Calculated properties

Formula & Symmetry & Case & lab value & Method & Remark & Result \\
\hline
Hf3ZrMo6Cr2 & No. 160 & - & - & r2SCAN & - & mean atomic volume 17 Å3/atom \\
VMnAl & No. 107 & - & - & r2SCAN & - & wavenumber of the lowest-lying optical phonon at the Brillouin zone centre (negative if imaginary) 232.2 cm⁻¹ \\
AlGaSSe2 & Cm & - & - & PBEsol+D3(BJ) & - & mean atomic volume 21 Å3/atom \\
HfWS2Se2 & No. 12 & - & - & HSE06 & doubtful: it includes the strain energy of another functional's geometry & formation energy per atom -0.9 eV/atom \\
Ti2SnS3Se3 & No. 156 & - & - & HSE06+D3(BJ) & doubtful & calculated minimum vertical band gap 0.528 eV \\
Y2HfN & No. 71 & - & - & r2SCAN+D3(BJ) & - & formation energy per atom -1.0 eV/atom \\
Y2ZrN3 & No. 12 & - & - & optB88-vdW & - & calculated energy gap 0.0 eV \\
L21 ScCo2Sn & - & at 20 GPa & ScCo2Sn (Fm-3m) at ambient pressure: volume = 14.81 Å³/atom (diffraction) & HISS & doubtful & mean atomic volume 14 Å3/atom \\
BaMgZn & No. 129 & - & - & v2-sregTM & doubtful: the average over energy may be far from the value at the Fermi level itself, and can even change the other way & density of states within about 0.2 eV of the Fermi energy 0.798 states/eV per atom \\
Hg2Zn3S5 & R3m & - & - & PBEsol & doubtful & average lattice thermal conductivity at room temperature 1.520 W/(m K); lattice thermal conductivity κ_L along c at room temperature 0.446 W/(m K) \\
HfTaF6 & Fm-3m & - & - & r2SCAN & doubtful: a missing or small moment may come from starting with too little spin, or none; without LO-TO splitting & top zone-centre optical mode 518 cm⁻¹ \\
B3 MgTe & - & - & MgTe (P63mc): volume = 33.00 Å³/atom (diffraction) & PBEsol & - & mean atomic volume 33 Å3/atom \\
MgIrNi2C & No. 123 & - & - & OFR2 & - & density of states within about 0.2 eV of the Fermi energy 0.562 states/eV per atom \\
Ga5NP3As & Imm2 & - & - & PBEsol & - & formation energy per atom -0.3 eV/atom \\
Ga4AlN4As & No. 119 & at 10 GPa & - & HSE06 & - & density of states within about 0.2 eV of the Fermi energy 0.045 states/eV per atom \\
OsO4 & No. 121 & at 6 GPa & - & r2SCAN+D3(BJ) & without LO-TO splitting & top zone-centre optical mode 1038 cm⁻¹ \\
Ti6LiZn2Sn3 & No. 12 & - & - & PBEsol & - & bulk modulus 110 GPa \\
In2AlSb3 & No. 8 & - & - & r2SCANh+SOC & - & calculated energy gap 0.8 eV \\
HgGa4P4Se & No. 160 & - & - & HSE06 & - & lattice constant a 3.915 Å; length of lattice vector c 49.29 Å; mass per unit volume 5.195 g/cm³; mean distance to the closest neighbouring atom 2.387 Å; minimum first-shell distance around Hg 2.441 Å; largest Hg–ligand distance in the first coordination shell 2.663 Å \\
Al2GaN3 & No. 146 & - & Al2GaN3 (alloy, P63mc): refractive index = 2.176 (film, in the basal plane, prism coupling at 632.8 nm) & PBEsol & - & wavenumber of the lowest-lying optical phonon at the Brillouin zone centre (negative if imaginary) 178.5 cm⁻¹; orientationally averaged electronic relative permittivity ε_r,∞ 4.961; directionally averaged long-wavelength refractive index 2.227; double refraction (n_e − n_o) 0.043 \\
Na2LiInI4 & No. 139 & - & - & WC & - & wavenumber of the lowest-lying optical phonon at the Brillouin zone centre (negative if imaginary) -90.75 cm⁻¹ \\
Ba2In2AgAuSe2Te4 & Amm2 & - & - & PBEsol & - & density of states within about 0.4 eV of the Fermi energy 0.228 states/eV per atom \\
CsRb2Ir3S6 & Cm & -1% biaxial strain in the (001) plane & - & PBEsol & - & ΔE vs. the undeformed cell 2.541 meV/atom; average in-plane stress (tensile positive) -1.954 GPa \\
ZnGa2SnN4 & No. 25 & - & - & LDA & - & calculated energy gap 0.2 eV \\